Ta2S5 (Pmmn), (010) surface, 21.9 Å film
functional: GGA-PBEsol
average nearest-neighbor distance: 2.266 Å
film thickness (nucleus to nucleus): 20.61 Å
shortest interatomic contact: 2.161 Å

AlB₂N₃ (Cmc2₁), neutral interstitial nitrogen (Nᵢ), 48-atom cell, from the pure elements
functional: GGA-PBE
formation energy E_f: 4.3 eV

WP (tungsten monophosphide), (100)-oriented film, about 11 Å thick, with Sb for the outermost P
functional: revPBE
near-Fermi-level density of states (DOS, window half-width ≈ 0.2 eV): 0.421 states/eV per atom

TaNbGa6 (Cmme), (110) surface, 11.5 Å film
functional: GGA-PBE
work function φ: 4.2 eV

(110)-oriented PtPdAuIn surface (Pmm2), 7.1 Å film
functional: GGA-PBEsol
remark: doubtful: it includes the strain energy of another functional's geometry
surface energy σ: 1.2 J/m²

SrAg₂Sn₂ (I4/mmm), neutral strontium antisite on the tin site (SrSn), 25-atom cell, from the pure elements
functional: PBE+D3(BJ)
remark: doubtful: it includes the strain energy of another functional's geometry
formation energy E_f: 1.3 eV

SiGe (P1), neutral hydrogen in an interstitial position (Hᵢ), 32-atom cell, Si-rich
functional: LAK
remark: doubtful: it includes the strain energy of another functional's geometry
formation energy E_f: 1.8 eV

Pb₃S₂Se (I4/mmm)
functional: MACE-MPA-0 (machine-learned potential)
volume per atom: 28 Å3/atom

(110)-oriented Ru₂IrAg surface (Pmmm), 8.9 Å film
functional: PET-OMAD-S (machine-learned potential)
surface energy σ: 2.0 J/m²

Sn₃S₂Se₄ (P3m1), neutral tin monovacancy (VSn) (site 3 of 3), 36-atom cell
functional: BLYP+D3(BJ)
computed HOMO-LUMO energy gap ΔEHL: 0.162 eV

MnP (Pnma), (100) surface, 10.3 Å film
functional: r2SCAN meta-GGA
near-Fermi-level density of states (DOS, window half-width ≈ 0.2 eV): 0.486 states/eV per atom
spin polarization near the Fermi level: -13.03 %
largest local spin magnetic moment μ_spin: 2.662 μB

Si₂Te₃S (C2)
functional: GGA-PBE
volume per atom: 32 Å3/atom

Cs₆Cl₅Br (Cmmm), neutral chlorine monovacancy (VCl) (site 2 of 3), 24-atom cell
functional: GGA-PBEsol
largest local spin magnetic moment μ_spin: 0.006 μB

HgCdTe₂ (P4̄m2)
functional: revPBE+D3(BJ)
volume per atom: 35 Å3/atom

MoN (molybdenum mononitride) (P6₃/mmc), vanadium atom occupying a molybdenum lattice site (site 2 of 2), 1 in 16
functional: DFT-LDA
substitution energy E_sub: -1.4 eV

W2MoS4Se2 (Cm), sheet, 2 layers
functional: PBE+D3(BJ)
cleavage energy Ecl: 0.6 J/m²

(100)-oriented SrSbBr surface (Fdd2), 3.7 Å film
functional: PBE0@PBE
remark: doubtful: the cells may differ in a second way, such as a distortion that only some of them made, so their differences needn't come from the stated change
computed energy band gap: 2.9 eV

Si7C (P-4m2), neutral Si vacancy (site 3 of 4), 32-atom cell, C-rich
functional: LAK
remark: doubtful: it includes the strain energy of another functional's geometry
formation energy E_f: 4.0 eV

AlGaN₂ (P3m1)
functional: PBE0@PBE
computed minimum direct energy gap: 4.865 eV

GeC7 (P-43m), neutral Ge-on-C antisite (next to 3 C and 1 Ge), 64-atom cell
functional: r2SCAN meta-GGA
average outward breathing displacement of the defect's nearest neighbours: 0.237 Å
greatest distance moved by any host atom: 0.251 Å

CdSnS₃ (R3̄)
functional: GGA-PBE
harmonic mean of the directional hole effective masses: 0.818 m_e
Hill shear modulus: 11.32 GPa
Hill-averaged Young's modulus: 31.96 GPa
elastic tensor component C11: 109.3 GPa
elastic tensor component C12: 61.07 GPa

(101̄1)-oriented CaCd₂Sb₂ surface (P3̄m1), 7.1 Å film
functional: GGA-PBEsol
IP: 4.6 eV

FeB-type TiSi (Pnma)
functional: GGA-PBEsol
lattice parameter a: 6.452 Å
cell length b: 3.622 Å
lattice constant c: 4.964 Å
density ρ: 4.349 g/cm^3
average nearest-neighbor distance: 2.468 Å
shortest interatomic contact: 2.391 Å
experiment: a = 6.55, b = 3.64, c = 4.99 Å (published cell of synthetic TiSi, on the paper's own axes), density = 4.24 g/cm³ (yeite, FeB type, single crystal, calculated from EBSD cell and empirical formula)

SrCaZrTiO₆ (I4̄)
functional: r2SCANh
computed energy band gap: 4.3 eV